When Al5Ta3 (space group Pmmm) (+1% biaxial strain in the (001) plane) is calculated with DFT-PBE, the a is 3.915 Å, the b is 4.118 Å, the cell parameter along the c axis is 8.232 Å, the ρ is 8.480 g/cm³, the mean nearest-neighbour distance is 2.782 Å and the shortest Al nearest-neighbour distance is 2.744 Å.
When PdEuSi (space group P213) is calculated with PBE+U, the a is 6.513 Å.
We ran DFT-PBE on In4Au (space group Ccce) (-1.5% biaxial strain in the (001) plane) and found that its a is 6.331 Å, its b is 12.20 Å, its cell parameter along the c axis is 6.629 Å, its ρ is 8.512 g/cm³, its mean nearest-neighbour distance is 2.888 Å and its shortest Au nearest-neighbour distance is 2.888 Å.
We ran PBE+U on V3Ba2O9 (space group P21) and found that its a is 8.639 Å, its b is 5.913 Å, its cell parameter along the c axis is 9.485 Å and its conventional unit-cell parameter β is 114.7 °. Experiment gives it a = 8.117, b = 5.97, c = 9.29 Å (single crystal, single-crystal diffraction, on the paper's own axes).
We ran DFT (r2SCAN) on SnSi7C8 (space group Pm) and found that its a is 5.441 Å, its b is 3.136 Å, its cell parameter along the c axis is 10.29 Å, its ρ is 3.890 g/cm³, its mean nearest-neighbour distance is 1.892 Å and its conventional unit-cell parameter β is 90.03 °.
When Ge2Si5C5 (space group Cm) (at 3 GPa) is calculated with DFT-PBE, the a is 14.60 Å, the b is 3.250 Å, the cell parameter along the c axis is 6.624 Å, the ρ is 3.751 g/cm³, the mean nearest-neighbour distance is 1.880 Å and the shortest Ge nearest-neighbour distance is 2.018 Å.
When a two-dimensional structure of Mo3SSe3Te2 is calculated with DFT-PBEsol, the a is 3.324 Å, the b is 17.19 Å, the mean nearest-neighbour distance is 2.513 Å, the thickness between the outermost atoms is 3.690 Å, the shortest Te nearest-neighbour distance is 2.688 Å and the longest Te–neighbour distance in the first coordination sphere is 2.706 Å.
We ran rev-vdW-DF2 on MoW3Te8 (space group P-6m2) (-1.5% biaxial strain in the (0001) plane) and found that its a is 3.482 Å, its cell parameter along the c axis is 28.42 Å, its ρ is 9.283 g/cm³, its mean nearest-neighbour distance is 2.727 Å, its shortest Te nearest-neighbour distance is 2.722 Å and its longest Te–neighbour distance in the first coordination sphere is 2.729 Å.
When bismuth niobate (BiNbO4) (space group Cmmm) (at 4 GPa) is calculated with DFT-PBEsol, the a is 7.123 Å, the b is 7.182 Å, the cell parameter along the c axis is 3.198 Å, the ρ is 7.428 g/cm³, the mean nearest-neighbour distance is 2.021 Å and the shortest O nearest-neighbour distance is 1.921 Å. In experiments on BiNbO4 (phase not stated) at ambient pressure, the density is 7.297 g/cm³ (from XRD lattice parameters).
When CsY2CAs (space group P4mm) (-0.5% biaxial strain in the (001) plane) is calculated with DFT-PBE, the a is 4.772 Å, the cell parameter along the c axis is 7.647 Å, the ρ is 3.792 g/cm³, the mean nearest-neighbour distance is 2.734 Å, the shortest Cs nearest-neighbour distance is 3.426 Å and the longest Cs–neighbour distance in the first coordination sphere is 3.426 Å.
When NaKH4N2 (space group Pm) (at 3 GPa) is calculated with DFT (r2SCAN), the a is 4.182 Å, the b is 3.453 Å, the cell parameter along the c axis is 5.715 Å, the ρ is 1.897 g/cm³, the mean nearest-neighbour distance is 1.400 Å and the shortest N nearest-neighbour distance is 1.022 Å.
We ran DFT-PBE on Mo7NbN8 (space group P3m1) (-2% uniaxial strain along [0001]) and found that its a is 5.802 Å, its cell parameter along the c axis is 5.572 Å, its ρ is 8.961 g/cm³, its mean nearest-neighbour distance is 2.155 Å, its shortest Mo nearest-neighbour distance is 2.148 Å and its longest Mo–neighbour distance in the first coordination sphere is 2.208 Å.
When Al3Ga3As2Sb4 (space group Cm) is calculated with DFT-PBEsol, the a is 22.01 Å, the b is 4.239 Å, the cell parameter along the c axis is 7.341 Å, the ρ is 4.766 g/cm³, the mean nearest-neighbour distance is 2.548 Å and the conventional unit-cell parameter β is 109.4 °.
We ran DFT-PBE on Ga7P6As (space group Imm2) (-1% uniaxial strain along [100]) and found that its a is 3.879 Å, its b is 27.42 Å, its cell parameter along the c axis is 5.556 Å, its ρ is 4.208 g/cm³, its mean nearest-neighbour distance is 2.386 Å and its shortest Ga nearest-neighbour distance is 2.378 Å.
When pseudobrookite-type magnesium dititanate is calculated with DFT-PBE, the a is 3.753 Å, the b is 9.814 Å, the cell parameter along the c axis is 10.12 Å, the ρ is 3.564 g/cm³ and the mean nearest-neighbour distance is 1.899 Å. Measurements on it find a = 3.745, b = 9.728, c = 9.99 Å (diffraction, on the paper's own axes) and a density of 3.66 g/cm³.
When Al2In4As3Sb3 (space group P3m1) (-1.6% uniaxial strain along [11-20]) is calculated with DFT-PBEsol, the a is 4.381 Å, the cell parameter along the c axis is 21.47 Å, the ρ is 5.192 g/cm³, the mean nearest-neighbour distance is 2.626 Å, the shortest Sb nearest-neighbour distance is 2.661 Å and the longest Sb–neighbour distance in the first coordination sphere is 2.831 Å.
When ZrHf2S6 (space group C2/m) (-0.5% biaxial strain in the (001) plane) is calculated with PBE+D3(BJ), the a is 18.66 Å, the b is 3.593 Å, the cell parameter along the c axis is 5.752 Å, the ρ is 5.515 g/cm³, the mean nearest-neighbour distance is 2.534 Å and the shortest Hf nearest-neighbour distance is 2.531 Å.
We ran DFT-PBE on Ag3V8Li (space group P4/mmm) and found that its a is 3.079 Å and its cell parameter along the c axis is 19.06 Å.
When Ni3PtSi4 (space group R3) is calculated with DFT-PBE, the a is 6.561 Å, the cell parameter along the c axis is 8.001 Å, the ρ is 8.075 g/cm³ and the mean nearest-neighbour distance is 2.385 Å.
When Ti3V2N5 (space group Immm) is calculated with DFT (r2SCAN), the a is 2.958 Å, the b is 4.188 Å, the cell parameter along the c axis is 14.82 Å, the ρ is 5.708 g/cm³, the mean nearest-neighbour distance is 2.083 Å and the shortest V nearest-neighbour distance is 2.084 Å.
We ran DFT-PBE on Ti2AgCu3Al2 (space group Pm) (-4.5% biaxial strain in the (010) plane) and found that its a is 4.961 Å, its b is 4.379 Å, its cell parameter along the c axis is 5.252 Å, its ρ is 6.652 g/cm³, its mean nearest-neighbour distance is 2.472 Å and its shortest Cu nearest-neighbour distance is 2.374 Å.
When AlGa7P8 (space group P-4m2) is calculated with DFT-PBEsol, the a is 3.850 Å, the cell parameter along the c axis is 21.76 Å, the ρ is 3.928 g/cm³, the mean nearest-neighbour distance is 2.356 Å, the shortest Ga nearest-neighbour distance is 2.355 Å and the longest Ga–neighbour distance in the first coordination sphere is 2.359 Å.
We ran PBE+U on Fe2GaO4 (space group Imma) and found that its a is 5.951 Å, its b is 6.037 Å and its cell parameter along the c axis is 8.593 Å.
When Mo2S2SeTe (space group P3m1) (+2.4% biaxial strain in the (0001) plane) is calculated with PBE+D3(BJ), the a is 3.337 Å, the cell parameter along the c axis is 12.47 Å, the ρ is 6.389 g/cm³, the mean nearest-neighbour distance is 2.514 Å, the shortest Te nearest-neighbour distance is 2.700 Å and the longest Te–neighbour distance in the first coordination sphere is 2.700 Å.
When MoTi (space group Cmmm) is calculated with DFT-PBEsol, the a is 3.133 Å, the b is 4.625 Å, the cell parameter along the c axis is 4.246 Å, the ρ is 7.763 g/cm³, the mean nearest-neighbour distance is 2.639 Å and the shortest Ti nearest-neighbour distance is 2.639 Å.
When Mo3TiN4 (space group P-3m1) (-1% biaxial strain in the (0001) plane) is calculated with DFT (LDA), the a is 2.783 Å, the cell parameter along the c axis is 11.15 Å, the ρ is 8.696 g/cm³, the mean nearest-neighbour distance is 2.115 Å, the shortest Ti nearest-neighbour distance is 2.135 Å and the longest Ti–neighbour distance in the first coordination sphere is 2.135 Å.
When HgSnPb2Te4 (space group P4mm) is calculated with DFT-PBEsol, the a is 4.456 Å, the cell parameter along the c axis is 12.59 Å, the ρ is 8.263 g/cm³ and the mean nearest-neighbour distance is 3.096 Å.
When Al2Ru (space group Fddd) (-2% uniaxial strain along [100]) is calculated with DFT (r2SCAN), the a is 4.610 Å, the b is 8.008 Å, the cell parameter along the c axis is 8.822 Å, the ρ is 6.324 g/cm³, the mean nearest-neighbour distance is 2.570 Å and the shortest Ru nearest-neighbour distance is 2.570 Å. Experimentally, Al2Ru (Fddd) has a = 4.716, b = 8.011, c = 8.788 Å (powder, X-ray Rietveld refinement, on the paper's own axes). Experimentally, unstrained Al2Ru (Fddd) has a density of 6.206 g/cm³ (X-ray).
We ran DFT-PBE on Co5Ir (space group Amm2) (-2% biaxial strain in the (100) plane) and found that its a is 4.148 Å, its b is 2.525 Å, its cell parameter along the c axis is 12.90 Å, its ρ is 11.97 g/cm³, its mean nearest-neighbour distance is 2.446 Å and its shortest Co nearest-neighbour distance is 2.396 Å.
We ran DFT-PBEsol on Mn2IrCo (space group C2/m) (remark: not the ground state) and found that its a is 8.311 Å, its b is 2.560 Å, its cell parameter along the c axis is 4.315 Å, its ρ is 13.28 g/cm³, its mean nearest-neighbour distance is 2.432 Å and its conventional unit-cell parameter β is 100.3 °.
When Al3TaHfC4 (space group P-6m2) (-0.8% uniaxial strain along [1-100]) is calculated with DFT-PBEsol, the a is 3.274 Å, the cell parameter along the c axis is 21.71 Å, the ρ is 8.002 g/cm³, the mean nearest-neighbour distance is 2.062 Å, the shortest Ta nearest-neighbour distance is 2.218 Å and the longest Ta–neighbour distance in the first coordination sphere is 2.409 Å.
We ran DFT-PBEsol on Fe4GeSi3 (space group R3) (-1% biaxial strain in the (0001) plane) and found that its a is 6.236 Å, its cell parameter along the c axis is 7.832 Å, its ρ is 7.182 g/cm³, its mean nearest-neighbour distance is 2.281 Å, its shortest Fe nearest-neighbour distance is 2.268 Å and its longest Fe–neighbour distance in the first coordination sphere is 2.766 Å.